DFT results

DFT-HSE06 predicts that monoclinic Al8Se7S [Cm] has a computed smallest direct gap of 1.935 eV.
DFT-HSE06 gives GeSnO4 [Cmmm] a computed smallest direct gap of 2.807 eV.
DFT-PBEsol gives PbCaHfSnO6 [F-43m] a computed smallest direct gap of 3.320 eV.
DFT-PBE predicts that rhombohedral Mg2ZrGeO6 [R3] has a computed smallest direct gap of 3.889 eV.
B3PW91 predicts that ZnTe [F-43m] has a computed smallest direct gap of 2.544 eV. In the lab, it shows a band gap of 2.25 eV (sphalerite, at Γ).
DFT-HSE06 predicts that a 2D sheet of HfTiS4 (+2% biaxial strain in its plane) has a computed smallest direct gap of 1.457 eV.
DFT-PBEsol predicts that vacancy-ordered double perovskite cesium platinum iodide (+0.8% biaxial strain in the (111) plane) has a computed smallest direct gap of 0.432 eV. In experiments on unstrained Cs2PtI6 (Fm-3m), the band gap is 1.3 eV (powder, experimental gap).
HSE06@PBE predicts that rhombohedral Ba2SrWO6 [R-3] has a computed smallest direct gap of 4.842 eV.